Simulation summary

r2SCAN+rVV10 run on orthorhombic Cs2AsP2 (Fmmm, #69) finished: volume = 36.2 Å³ per atom
DFT-r2SCAN run on Rh5AgZn6 (Immm) finished: volume = 13.6 Å³ per atom
DFT-PBEsol run on orthorhombic LaCu5Si3 (Cmcm, #63) finished: volume = 14.8 Å³ per atom
DFT-r2SCAN run on monoclinic W2As3 (C2/m, #12) finished: volume = 17.5 Å³ per atom
DFT-r2SCAN run on ReSi17N24 (Pm) finished: volume = 10.6 Å³ per atom
DFT-r2SCAN run on orthorhombic La4310 (Cmce, #64) finished: volume = 12.2 Å³ per atom [expt.: volume 12.16 Å³/atom (diffraction)]
DFT-r2SCAN run on cubic ordered Mg0.25Zn0.75S (P-43m, #215) finished: volume = 20.3 Å³ per atom
DFT-r2SCAN run on rhombohedral Co8Rh15VS32 (R-3m, #166) finished: volume = 16.9 Å³ per atom
DFT-r2SCAN run on Er3Si5 (P-62m) finished: volume = 18.9 Å³ per atom
DFT-r2SCAN run on triclinic Pt7Sn8OsS8 (P1, #1) finished: volume = 19.5 Å³ per atom
DFT-r2SCAN run on trigonal Ti6CN (P-31c, #163) finished: volume = 14.1 Å³ per atom
DFT-r2SCAN run on triclinic Ba15VGe16Si16 (P1, #1) finished: volume = 26.2 Å³ per atom